CsCl-type IrAl: calculated and measured properties

Melting point: calculated: r2SCAN 2618 K | lab: 2393 K (phase-diagram study by thermal analysis)
Lattice constant a: calculated: PBE 3.016 Å; PBEsol 2.991 Å; r²SCAN0 2.971 Å; optB88-vdW 3.016 Å; HSE06 2.983 Å; r²SCAN+D4 2.984 Å; vdW-DF2 3.075 Å; r²SCAN+D3 2.98 Å; PBE0 2.984 Å; MS2 2.985 Å; r2SCAN 2.994 Å; vdW-DF3-opt2 3.001 Å; LDA 2.978 Å; HSEsol 2.968 Å | lab: 2.988 Å (B2, Ir-rich, nominal 49 at.% Al, ingot alloy, XRD); 2.987 Å
Formation energy: calculated: BEEF-vdW -0.947 eV/atom; PET-OMATPES (a learned potential that was trained on r²SCAN), at its own relaxed structure and not DFT's -1.064 eV/atom; PET-MAD (a learned potential that was trained on r²SCAN), at its own relaxed structure and not DFT's -1.045 eV/atom; revTPSS -0.921 eV/atom; PBE0 -1.217 eV/atom; HSE06 -1.17 eV/atom; r²SCAN0 -1.326 eV/atom; LDA -0.965 eV/atom; rSCAN -1.006 eV/atom; r2SCAN -1.037 eV/atom; PET-OMAD-S (machine-learned potential) -0.923 eV/atom; PBEsol -0.926 eV/atom; MS2 -0.945 eV/atom; PBE -0.927 eV/atom | lab: -185.5 kJ/mol, or -0.9613 eV/atom (formation enthalpy, powder, direct synthesis calorimetry)